First-principles data

[DD-RSH-CAM] CdZn3Se4 [Pmm2]: theoretical widest gap near the Fermi level = 2.540 eV, theoretical gap between filled and empty levels = 2.540 eV; vs experiment: CdZn3Se4 (alloy, F-43m): band gap 2.46 eV (film, 15 K, photoluminescence)
[vdW-DF2] CaMg3B16 [Pm]: mean electron effective mass = 0.63 m_e
[PBEsol] LiAgUF8 [I-4m2] (remark: doubtful): mean electron effective mass = 5.69 m_e
[PBEsol] Sc5Cu2 [C2/c], neutral point defect He_i, 28-atom cell: density of states within about 0.4 eV of the Fermi level = 0.987 states/eV per atom
[HSE06+D3] RhSbSe4 [C2/m]: theoretical band gap = 0.86 eV
[AM05] PtAl3 [Pnma] (remark: doubtful): density of states within about 0.4 eV of the Fermi level = 0.242 states/eV per atom
[r2SCAN] Ga2Al4P3Sb3 [P-4m2]: lattice constant a = 4.107 Å, lattice constant c = 17.47 Å
[r2SCAN] Ti3VCo4 [P4/mmm], (110) slab, 4.1 Å film (remark: doubtful): theoretical band gap = 0.00 eV
[PBEsol] Ba2CaBiO6 [R-3], neutral point defect v_O, 30-atom cell, from the pure elements: formation energy = -0.52 eV
[PBEsol] InGa5As6 [P-4m2], point defect Zn_Ga (site 3 of 3), 1 in 20: theoretical gap between filled and empty levels = 0.000 eV
[PBEsol] SiO2 [P21/c], (001) surface, 12.3 Å film: electron affinity = 2.71 eV; vs experiment: SiO2 (phase not stated): electron affinity 0.9 eV
[LDA] YScIr [P-62m]: density of states within about 0.2 eV of the Fermi level = 1.260 states/eV per atom
[PET-OMat-S (machine-learned potential)] Fe3CoPtNi [P4mm]: bulk modulus = 185 GPa
[LDA] CsCaHClF [Pmmm]: volume = 22.2 Å³/atom
[PBEsol] LuCu2O4 [I4_1/a], neutral point defect Cu_Lu, 28-atom cell: density of states within about 0.4 eV of the Fermi level = 0.428 states/eV per atom, spin polarisation near the Fermi level = 6.64 %, net spin moment of the cell = 0.665 μB, largest spin moment on one atom = 0.136 μB
[HSE06] IrSnSe [P21/c], Al substituting for Sn, 1 in 12: theoretical widest gap near the Fermi level = 0.835 eV, theoretical gap between filled and empty levels = 0.000 eV